compound; theory; average volume per atom [Å^3/atom]; measured
beta-quartz germania; DFT-LDA; 15.9; GeO2 (P42/mnm): volume = 9.23 Å³/atom (diffraction)